Simulation summary

1. rock-salt NaF (Fm-3m): r2SCAN+rVV10 lattice constant a 4.571 Å; vs experiment: a = 4.62 Å (298 K)
2. NaAl11O17 (P63/mmc, no. 194): HSE06+D3 computed least direct gap 6.60 eV; vs experiment: band gap 6.0 eV (β-alumina)
3. LiAlSi2O6 (C2/c, no. 15): PBE+D3 isotropic shear modulus 78.9 GPa, isotropic Young's modulus 199 GPa, isotropic Poisson's ratio 0.261, elastic constant C11 216 GPa, elastic constant C12 90.8 GPa, elastic constant C13 104 GPa; vs experiment: shear modulus 72 GPa (spodumene, single crystal, 298 K, isotropic aggregate value), Poisson's ratio 0.26 (spodumene, isotropic Voigt-Reuss-Hill average from single-crystal elastic constants); LiAlSi2O6 (keatite type, P41212): Young's modulus 118 GPa (ceramic)
4. Ba2CuTeO6 (C2/m), on the r2SCAN structure: CAM-B3LYP computed least direct gap 6.72 eV
5. Fe2GeO4 (Fd-3m): B3LYP lattice constant a 8.494 Å; vs experiment: a = 8.413 Å (diffraction)
6. calomel (HgCl): r2SCAN+D4 (remark: without LO-TO splitting) highest zone-center phonon 268 cm⁻¹; vs experiment: highest zone-centre phonon 275 cm⁻¹ (Raman scattering)
7. Cs2AgInCl6 double perovskite (Fm-3m, no. 225): HSE06 computed band gap 2.6 eV
8. AgGaTe2 (I-42d): r2SCAN (remark: without LO-TO splitting) highest zone-center phonon 201 cm⁻¹
9. cubic BaZrO3 (Pm-3m): revTPSS lattice constant a 4.208 Å; vs experiment: a = 4.191 Å (cubic perovskite, 298 K, X-ray diffraction)
10. antifluorite K2Se (Fm-3m, no. 225): r2SCAN formation energy -1.3 eV per atom; vs experiment: formation enthalpy -372.6 kJ/mol
11. Cs3Bi2I6Cl3 (P-3m1): r2SCANh formation energy -1.3 eV per atom
12. MgZn2-type GdRu2: BEEF-vdW magnetic moment 2.2 μB per atom; vs experiment: saturation moment per atom 2.1 μB (MgZn2 type, 0 K)